{"formula": "monoclinic Sn2PtS3Se3", "sg": "Cm", "case": "two-dimensional structure, 2-layer", "xc": "rVV10", "remark": "doubtful", "ionization energy [eV]": 5.79}
{"formula": "rock-salt ScSe", "sg": "Fm-3m", "case": "(001) surface, 21.6 Å film", "xc": "PET-OMat-S (machine-learned potential)", "surface energy [J/m2]": 0.23}
{"formula": "rhombohedral Ti2CN", "sg": "R-3m", "case": "(11-20) surface plane, slab thickness = 6.0 Å", "xc": "DFT-LDA", "surface energy [J/m2]": 3.71}
{"formula": "Si3Ge2Sn", "sg": "P3m1", "case": "(11-20) surface, 4.0 Å film, hydrogen-capped", "xc": "PET-OMat-S (machine-learned potential)", "surface energy relative to the bulk and H2 molecules [J/m²]": 0.104}
{"formula": "orthorhombic Mg3Se2S", "sg": "Cmc2_1", "xc": "DFT-LDA", "energy of formation [eV/atom]": -1.36}
{"formula": "orthorhombic ordered In0.5Al0.5P", "sg": "Pmn2_1", "xc": "GW (G0W0@PBE)", "theoretical band gap [eV]": 1.97, "measured": "In0.5Al0.5P (alloy, F-43m): smallest direct gap = 2.61 eV (film, 6e+17 carriers per cm³, p-type cladding layer in laser structure, photoreflectance)"}
{"formula": "monoclinic SnGa4Se7", "sg": "Pc", "case": "neutral selenium vacancy (site 6 of 7), calculated in a cell of 24 atoms", "xc": "HSE06@PBE", "theoretical widest gap near the Fermi level [eV]": 0.839, "theoretical gap between filled and empty levels [eV]": 0.839, "measured": "undoped SnGa4Se7 (Pc): band gap = 2.55 eV"}
{"formula": "trigonal TaSi3C4", "sg": "P3m1", "case": "(11-20) surface plane, slab thickness = 4.7 Å", "xc": "GGA-PBEsol", "work function [eV]": 4.70}
{"formula": "delta-Ni2Al3", "case": "(0001) surface plane, slab thickness = 9.8 Å", "xc": "GGA-PBE", "work function [eV]": 4.12}
{"formula": "orthorhombic MgZn2O3", "sg": "Imm2", "xc": "r²SCAN", "energy of formation [eV/atom]": -2.07}
{"formula": "Sn2Ge2H", "case": "two-dimensional structure, outermost H replaced by F", "xc": "r2SCAN+rVV10", "ionization energy [eV]": 7.49}
{"formula": "tetragonal BaPbSn2O6", "sg": "I-42m", "case": "(100) surface plane, slab thickness = 5.8 Å", "xc": "GGA-PBE", "surface energy [J/m2]": 0.66}
{"formula": "rhombohedral ordered PbSe0.2Te0.8", "sg": "R-3m", "case": "(11-20) surface plane, slab thickness = 9.0 Å", "xc": "GGA-PBE", "remark": "doubtful: it includes the strain energy of another functional's geometry", "surface energy [J/m2]": 0.27}
{"formula": "wurtzite aluminium phosphide", "xc": "optB86b-vdW", "remark": "doubtful: it includes the strain energy of another functional's geometry", "energy of formation [eV/atom]": -0.65, "measured": "AlP (zinc blende, F-43m): formation enthalpy = -167 kJ/mol, or -0.865 eV/atom (298 K)"}
{"formula": "InTe", "sg": "P63/mmc", "case": "sheet, 1 layer", "xc": "MACE-MPA-0+D3(BJ) (machine-learned potential)", "energy of formation [eV/atom]": -0.20}
{"formula": "trigonal Ge2P2Te", "sg": "P-3m1", "xc": "PBE+D3(BJ)", "lattice constant a [Å]": 3.600, "lattice constant c [Å]": 10.02, "density [g/cm³]": 4.944, "mean distance to the nearest neighbour [Å]": 2.438, "mean spacing of the layers [Å]": 10.02}
{"formula": "orthorhombic TiRu3O8", "sg": "Cmmm", "case": "nitrogen dopant on an oxygen site (site 3 of 3), 1/16 substitution", "xc": "GGA-PBEsol", "density of states within about 0.4 eV of the Fermi level [states/eV per atom]": 0.566}
{"formula": "tetragonal AlBN2", "sg": "P-4m2", "case": "neutral nitrogen vacancy, biaxially strained by -1.2% in the (001) plane, cell of 64 atoms", "xc": "DFT-LDA", "net spin moment of the cell [μB]": 0.994, "largest spin moment on one atom [μB]": 0.065}
{"formula": "hexagonal zirconium mononitride (ZrN)", "sg": "P6_3/mmc", "xc": "GGA-PBE", "volume [Å³/atom]": 12.5, "measured": "ZrN (Fm-3m): volume = 11.99 Å³/atom (diffraction)"}
{"formula": "monoclinic CaMgO4", "sg": "P2_1/c", "xc": "MACE-MPA-0 (machine-learned potential)", "energy of formation [eV/atom]": -1.96}
{"formula": "rhombohedral LaAlO3", "sg": "R-3c", "xc": "r²SCAN", "volume [Å³/atom]": 10.9, "measured": "volume = 10.85 Å³/atom (diffraction)"}
{"formula": "In3PAsSb", "sg": "Cm", "case": "(010) surface, 8.7 Å film", "xc": "SCAN", "electron affinity [eV]": 3.91}
{"formula": "monoclinic ordered Sn0.5Si0.5O2", "sg": "P2_1", "case": "neutral oxygen vacancy (site 2 of 4), calculated in a cell of 24 atoms", "xc": "HSE", "theoretical widest gap near the Fermi level [eV]": 4.214, "theoretical gap between filled and empty levels [eV]": 4.214}
{"formula": "trigonal NbVC", "sg": "P3m1", "xc": "DFT-LDA", "volume [Å³/atom]": 12.1}